chalcopyrite ZnSnAs2 (space group I-42d), +2.4% uniaxial strain along [110]
functional: HSE
volume: 25.8 Å³/atom
experiment: unstrained ZnSnAs2 (I-42d): volume 25.04 Å³/atom (diffraction)

Ni5PdPtCo (space group P4/mmm, no. 123), -0.5% strain applied along the [110] axis
functional: PBEsol+DMFT
computed band gap: 0.00 eV

Ag2GeSiTe4 (space group Fmm2, no. 42)
functional: HSE
computed smallest direct gap: 0.656 eV

C14H4S12 (space group P-1, no. 2)
functional: HSE06+D3(BJ)
computed band gap: 2.00 eV

Mg2GeSiO6 (space group Cc)
functional: r²SCAN+rVV10
hole mass (harmonic mean over directions): 2.346 m_e

MoNa2F6 (space group P-31m, no. 162), (10-10) in-plane biaxial strain of -0.75%
functional: r²SCAN
density of states within about 0.2 eV of the Fermi level: 0.644 states/eV per atom
spin polarisation near the Fermi level: 100 %
largest spin moment on one atom: 1.746 μB
energy relative to the unstrained cell: -4.247 meV/atom
mean in-plane stress, positive in tension: -0.506 GPa

Ta2ZrC3 (space group Immm, no. 71)
functional: GGA-PBEsol
energy of formation: -0.78 eV/atom

CuPt4Fe3 (space group P4/mmm, no. 123)
functional: r²SCAN
bulk modulus: 215 GPa

Pu4As3P (space group Pm-3m)
functional: HSE
density of states within about 0.2 eV of the Fermi level: 0.874 states/eV per atom
spin polarisation near the Fermi level: 95.32 %
largest spin moment on one atom: 4.836 μB

MnPbO2 (space group R-3m, no. 166)
functional: PBE+U
lattice constant a: 3.411 Å
lattice constant c: 17.32 Å

Nb5Pd2 (space group I4/mmm)
functional: r²SCAN
elastic constant C33: 263.1 GPa
elastic constant C44: 40.30 GPa
Poisson's ratio (Hill average): 0.386
longitudinal speed of sound in a polycrystal: 5.133 km/s
transverse speed of sound in a polycrystal: 2.209 km/s
elastic Debye temperature: 288.2 K

PdHf5 (space group Cmmm, no. 65), +1% strain applied along the [100] axis
functional: GGA-PBEsol
volume: 20.0 Å³/atom